Calculated properties

Bi<sub>2</sub>Sb<sub>2</sub>Se<sub>3</sub>Te<sub>3</sub> (Pm) by PET-MAD-S 1.6+D3(BJ) (machine-learned potential) -> bulk elastic modulus 31 GPa
YScIn<sub>2</sub>N<sub>4</sub> (R-3m) by GGA-PBEsol -> bulk elastic modulus 184 GPa
ScAlGa<sub>2</sub>O<sub>6</sub> (R3) by MACE-MPA-0 (machine-learned potential) -> bulk elastic modulus 191 GPa
ZrV<sub>2</sub>Si<sub>6</sub> (C222) by MACE-MPA-0 (machine-learned potential) -> bulk elastic modulus 170 GPa
In<sub>3</sub>GaP<sub>4</sub> (Amm2) by r²SCAN -> bulk elastic modulus 72 GPa
Fe3Co4 (I4mm) by EAM (force field) -> bulk elastic modulus 189 GPa
SnGeI<sub>4</sub> (P2/m) by LDA -> bulk elastic modulus 18 GPa
Zn<sub>5</sub>CdSe<sub>3</sub>Te<sub>3</sub> (P31m) by Stillinger-Weber (force field) -> bulk elastic modulus 68 GPa
SnGe3S8 (I-42m) by PBE+D3(BJ) -> bulk elastic modulus 31 GPa
In4AlAs2Sb3 (Cm) by GGA-PBEsol -> bulk elastic modulus 49 GPa
SrAg<sub>2</sub>Au<sub>3</sub> (Cmmm) by PET-OMAD-S (machine-learned potential) -> bulk elastic modulus 92 GPa
HfSnGe<sub>2</sub>Si<sub>2</sub>N<sub>8</sub> (P1) by PET-OMAD-S (machine-learned potential) -> bulk elastic modulus 156 GPa
zinc-blende aluminium arsenide by RPBE+D3 -> bulk elastic modulus 71 GPa [experimental value: bulk modulus = 74 GPa (zincblende)]
Pt<sub>2</sub>O<sub>2</sub>SeS (Pm) by r2SCAN+rVV10 -> bulk elastic modulus 86 GPa
La9Pd4Pt2 (P1) by SevenNet-l3i5 (machine-learned potential) -> bulk elastic modulus 46 GPa
platinum (Pt) (Fm-3m) by GGA-PBE -> bulk elastic modulus 250 GPa [experimental value: bulk modulus = 278 GPa]